formula & space group & case & measured & theory & remark & result \\
\hline
orthorhombic Mo$_{2}$ReSnS$_{8}$ & Amm2, orthorhombic & - & - & rVV10 & - & DOS near E$_{F}$ (about ±0.4 eV) 0.310 states/eV per atom; E$_{rel}$ (reference: Pmm2 ordering, 57% unlike pairs) -6.635 meV atom⁻¹ \\
hcp Cu & P63/mmc & +3% biaxial strain in the (0001) plane & unstrained Cu (Fm-3m): volume = 11.60 Å³/atom (diffraction) & ADP (force field) & - & mean atomic volume 12 Å³ per atom \\
VMo2Se4Te2 & P3m1 & on the lattice of NbMo2Se4Te2 & - & r2SCAN+rVV10 & - & average nearest-neighbor distance 2.597 Å; average V-site bond length (6 nearest neighbors) 2.524 Å \\
monoclinic Cs$_{4}$CdZnSn$_{2}$ & C2/m, monoclinic & - & - & SG4 & - & K$_{0}$ 12 GPa \\
tetragonal Sr$_{2}$Rh$_{4}$CuSb$_{3}$ & P-4m2, tetragonal & - & - & vdW-DF-C09 & doubtful: it includes the strain energy of another functional's geometry & enthalpy of formation -0.5 eV per atom \\
rhombohedral MnIr$_{2}$Ga$_{4}$ & R-3m, rhombohedral & - & - & r2SCAN meta-GGA & - & enthalpy of formation -0.5 eV per atom \\
orthorhombic ScRh$_{2}$Ga & Cmcm, orthorhombic & - & - & DFT (PBEsol) & - & θ$_{D}$ from the mean sound velocity 333.1 K \\
tetragonal Sr$_{7}$Bi$_{3}$O$_{2}$ & I4/mmm, tetragonal & - & - & HSE03 & - & mean atomic volume 31 Å³ per atom \\
tetragonal Cs$_{2}$AgBr$_{7}$ & I4/mmm, tetragonal & on the lattice of Rb2AgBr7 & - & MS1 & - & electron band mass 0.37 m_e \\
tetragonal GaVO$_{4}$ & I4$_{1}$/amd, tetragonal & - & - & MS-PBEl & - & hole effective mass (harmonic mean over directions) 1.945 m_e; optical transition energy (median) 6.207 eV \\
rhombohedral CoSc$_{2}$O & R-3m, rhombohedral & - & - & r2SCAN meta-GGA & - & calculated density 5.050 g/cm³; average nearest-neighbor distance 2.345 Å; unit cell dimension a 3.105 Å; length of lattice vector c 19.47 Å; average Co-site bond length (12 nearest neighbors) 2.845 Å \\
orthorhombic TaCd & Cmme, orthorhombic & - & - & r2SCAN meta-GGA & - & theoretical band-gap energy 0.0 eV \\
Mo4N3 & I4/mmm & - & - & DFT (PBEsol) & - & mean atomic volume 11 Å³ per atom \\
monoclinic GeCu$_{3}$O$_{4}$ & Pc, monoclinic & - & - & DFT (PBEsol) & - & average Ge-site bond length (4 nearest neighbors) 1.793 Å \\
monoclinic Sb$_{2}$AsTe & C2/m, monoclinic & - & - & r2SCAN meta-GGA & - & unit cell dimension a 14.75 Å; unit cell dimension b 8.494 Å; length of lattice vector c 8.661 Å; calculated density 6.643 g/cm³; average nearest-neighbor distance 2.979 Å; lattice angle β of the conventional cell 124.7 degrees \\
tetragonal Mn$_{3}$P & I-4, tetragonal & - & - & BEEF-vdW & doubtful & net magnetic moment μ 0.2 μ_B/atom \\